Simulation summary

Experiment gives ZrSe3 (P21/m) a volume of 23.74 Å³/atom (diffraction). Within r2SCAN+D4, ZrSe<sub>3</sub> (P2<sub>1</sub>/m) is found to have a V/N of 24.4 A^3/atom.
SrSb2P (C2/m) was studied in r2SCAN+rVV10, where its V/N equals 29.1 A^3/atom.